Simulation summary

| crystal | symmetry | case | theory | remark | result | lab value |
|---|---|---|---|---|---|---|
| SrGdAu2Ga2 | P-3m1 | - | r²SCAN | - | cell volume per atom 23.2 A^3/atom | - |
| Sc2LaSi3 | P4/mmm | - | LDA | - | mean density of states in a window of roughly ±0.2 eV centred on EF 0.787 states/eV per atom | - |
| AlTlPAs | R3m | - | LDA | doubtful: it includes the strain energy of another functional's geometry | formation energy per atom -0.12 eV per atom | - |
| SrMgOTe | P63mc | - | r²SCAN+D3(BJ)-ATM | without LO-TO splitting | maximum zone-center phonon frequency (no LO-TO splitting) 655 1/cm | - |
| ilmenite-type MgGeO3 | R-3 | -0.5% uniaxial strain along [0001] | HSE06 | - | calculated minimum direct energy gap 6.040 eV | unstrained MgGeO3 (Pbca): optical gap = 5.68 eV (polycrystal, 295 K, diffuse reflectance) |
| SnAlAuS4 | I-4 | - | r²SCAN | without LO-TO splitting | maximum zone-center phonon frequency (no LO-TO splitting) 441 1/cm | - |
| GeSi3 | P-4m2 | - | HSE06 | - | calculated minimum direct energy gap 1.256 eV | - |
| Fr2MoAuI6 | Fm-3m | - | r²SCAN | - | net magnetic moment μ 0.30 Bohr magnetons per atom | - |
| MgSc2SnN4 | I-42m | - | HSE12s | - | calculated minimum direct energy gap 3.927 eV; directional harmonic mean hole mass ⟨1/mh*⟩⁻¹ 1.523 mₑ; Hill-averaged shear modulus GH 55.80 GPa; Hill-averaged Young's modulus 148.4 GPa; C11 183.4 GPa; C12 125.7 GPa | - |
| RuCaSr2O6 | I4/m | - | SevenNet-l3i5 (machine-learned potential) | - | maximum zone-centre vibrational frequency of the computational cell 693.4 1/cm | - |
| ErRbK2I6 | R3 | - | r²SCAN | doubtful | directional harmonic mean hole mass ⟨1/mh*⟩⁻¹ 1.254 mₑ | - |
| wolframite-type InVO4 | P2/c | -3% biaxial strain in the (001) plane | PBEsol | - | lowest zone-center optical phonon frequency (negative if imaginary) 71.09 1/cm; orientationally averaged electronic relative permittivity εr,∞ 7.027; mean long-wavelength refractive index 2.651 | - |
| Pb2Si5C | Cmm2 | - | PBEsol | - | cell volume per atom 21.3 A^3/atom | - |
| Zn4HgSeTe4 | R3m | - | PET-OMAD-S+D3(BJ) (machine-learned potential) | - | lowest zone-center optical phonon frequency (negative if imaginary) 16.19 1/cm | - |
| Ni2Pt7 | P-31m | at p = 2.5 GPa | HSE06 | - | net magnetic moment μ 0.51 Bohr magnetons per atom | - |
| Y2CdCu | P4/mmm | - | PET-MAD-S 1.6 (machine-learned potential) | - | Hill-averaged shear modulus GH 35.02 GPa; Hill-averaged Young's modulus 88.48 GPa; C11 114.8 GPa; C12 27.81 GPa; C13 44.24 GPa; C33 98.60 GPa | - |
| Al3ZnY3Si2 | P-62m | - | PET-OMat-S (machine-learned potential) | - | cell volume per atom 19.7 A^3/atom | - |
| ZnCaGe2 | R-3m | - | r²SCAN+D3(BJ)+SOC | doubtful | mean Fermi velocity ⟨vF⟩ 5.338 10⁵ m/s | - |
| PbHgCu2Te4 | I-42m | - | r²SCAN | metallic, and in good metals electrons carry most of the heat; the lattice part leaves out scattering by electrons, so may be too high | lowest zone-center optical phonon frequency (negative if imaginary) 36.13 1/cm; κl,avg (300 K) 2.109 W/(m·K); phonon thermal conductivity κph in the plane normal to c at 300 K 2.344 W/(m·K); lattice thermal conductivity parallel to c (300 K) 1.641 W/(m·K); average κL at 300 K (isotopically pure) 2.119 W/(m·K) | - |
| L12 FePt3 | Pm-3m | +3% uniaxial strain along [110] | r²SCAN | not the ground state | mass per unit volume 17.93 g cm⁻³; mean distance to the closest neighbouring atom 2.742 angstrom; minimum first-shell coordination distance d_min of Fe 2.742 angstrom; longest Fe bond length in the first coordination shell 2.833 angstrom; mean strain normal to the load axis -1.014 % | unstrained FePt3 (isoferroplatinum, Pm-3m): density = 18.41 g/cm³ (calculated from X-ray cell) |
| SnZrHfSe6 | P312 | -1.5% biaxial strain in (0001), no Poisson relaxation | rVV10 | - | lowest zone-center optical phonon frequency (negative if imaginary) 33.44 1/cm | - |
| In4TiSc3 | I4/mmm | - | SevenNet-l3i5 (machine-learned potential) | - | Hill-averaged shear modulus GH 25.31 GPa; Hill-averaged Young's modulus 68.22 GPa; C11 108.7 GPa; C12 46.80 GPa; C13 65.64 GPa; C33 98.15 GPa | - |
| AlCuSr2 | R3m | - | LDA | doubtful | mean Fermi velocity ⟨vF⟩ 2.743 10⁵ m/s | - |
| SbAsSSe2 | C2/m | - | optB88-vdW | - | formation energy per atom -0.23 eV per atom | - |
| Pb2SSe | I-42d | - | r²SCAN+rVV10 | doubtful | conduction-band effective mass 0.46 mₑ | - |
| ScZr3O | Pm-3m | - | r²SCAN | - | cell volume per atom 18.9 A^3/atom | - |
| Cu3SbSe4 | I-42m | - | HSE06 | - | calculated electronic band gap 0.00 eV | band gap = 0.31 eV (300 K, reported gaps scatter widely, probably defects, absorption) |
| PbZn4S2Se3 | R3m | - | PBEsol | - | conduction-band effective mass 0.94 mₑ | - |
| Sn2Mg2Sr | I4/mmm | uniaxially strained by +2.4% along [110] | PBEsol | - | lowest zone-center optical phonon frequency (negative if imaginary) 34.90 1/cm | - |
| RhPt2Sn | P4/mmm | +1.2% uniaxial strain along [110] | rev-vdW-DF2 | - | mean density of states in a window of roughly ±0.2 eV centred on EF 0.625 states/eV per atom; mean Fermi velocity ⟨vF⟩ 2.953 10⁵ m/s | - |
| AlIr | Pm | constrained to the AgAl lattice | r²SCAN+SOC | - | calculated electronic band gap 0.00 eV | - |
| NbAlBa2O6 | Fm-3m | - | SCAN+rVV10 | - | calculated minimum direct energy gap 3.463 eV | - |